Crystal	Space group	Method	Remark	Result	expt.
D88 Zr$_5$Si$_3$	-	PBE0	-	unit cell dimension a 7.968 Å; lattice parameter c 5.548 Å	a = 7.886, c = 5.558 Å (Mn5Si3 type)
double perovskite NbInCa$_2$O$_6$	-	revPBE+D3	-	calculated energy gap 3.51 eV	-
ε-SnCu$_3$	Cmcm	MACE-MPA-0 (a learned potential that was trained on PBE), at its own relaxed structure and not DFT's	-	V/N 14.4 Å³/atom	volume = 14.29 Å³/atom (293 K, diffraction)
MnKCs$_2$F$_6$	Fm-3m	revTPSS	-	modulus of elasticity in shear (isotropic) 15.9 GPa; E$_{iso}$ 40.8 GPa; ν (polycrystalline) 0.283	-
spinel Ga$_2$ZnO$_4$	-	DFT-r2SCAN	-	unit cell dimension a 8.337 Å	a = 8.32 Å (spinel)
Mn$_2$Sc Laves phase	-	vdW-DF3-opt2	-	E$_f$ -0.20 eV atom⁻¹	-
diopside (MgCaSi$_2$O$_6$)	C2/c	DFT-PBEsol	-	unit cell dimension a 9.772 Å; unit-cell parameter b 8.898 Å; lattice parameter c 5.266 Å; interaxial angle β 106.07 degrees	a = 9.743, b = 8.923, c = 5.251 Å (on the paper's own axes)
galena (PbS)	-	SCAN	-	unit cell dimension a 5.955 Å	a = 5.936 Å (galena)
In$_2$Ag$_2$GeSe$_6$	Cc	DFT-HSE06	-	calculated energy gap 1.48 eV	optical gap = 1.59 eV (single crystal, 200 K)
Bi$_4$Ge$_3$O$_{12}$	I-43d	HSEsol	-	unit cell dimension a 10.462 Å	a = 10.52 Å
AlSb	F-43m	MS2	-	ν$_{TO}$(Γ) 323 cm-1	zone-centre TO phonon = 318.8 cm⁻¹ (Raman)
γ-AlTi	-	OFR2	-	unit cell dimension a 2.801 Å; lattice parameter c 4.045 Å	AlTi (tetragonal P4/mmm): a = 2.826, c = 4.074 Å (phase in multiphase Dy-doped Ti-Al alloy, XRD Rietveld refinement)
FeSi-type CrSi	-	revPBE+D3	-	magnetic moment 0.00 Bohr magnetons per atom	-
wolframite-type WZnO$_4$	-	HSE06+D3	-	Θ$_D$ 411 K	-
alpha-Cr$_2$O$_3$	-	RPBE	in its own antiferromagnetic order	magnetic moment 0.00 Bohr magnetons per atom	-
cubic FeGe	-	OFR2	-	magnetic moment 0.53 Bohr magnetons per atom	saturation moment per atom = 0.5 μB (cubic B20)